formula, symmetry, observed, theory, cell volume per atom [Å³ per atom]
NScZr, "P3m1, no. 156", -, r2SCAN, 16.2
CaRbS3Sc, "P21/m, no. 11", -, r²SCAN+rVV10, 23.9
O3VY, "P63mc, no. 186", O3VY (Pnma): volume = 11.14 Å³/atom (diffraction), r²SCAN+U, 12.8
AgBi2GaO5, "Pcca, no. 54", -, r²SCAN+rVV10, 14.9
MgO3Zn2, "Cmc21, no. 36", -, r2SCAN, 11.8
GeTa5, "I-4, no. 82", -, r2SCAN, 17.9
Ba2F7Mn, "P21/c, no. 14", -, r²SCAN+U, 17.6
AlO4V, "Cmcm, no. 63", -, r2SCAN, 10.8
CdMn2O6U, "Ibca, no. 73", -, r²SCAN+U, 13.4
SiTi2Zn3, "Cmcm, no. 63", -, r2SCAN, 14.5
MgO6Sn2V, "R-3, no. 148", -, r²SCAN+U, 12.7
GeSe6Si2, "C2/c, no. 15", -, r²SCAN+rVV10, 26.7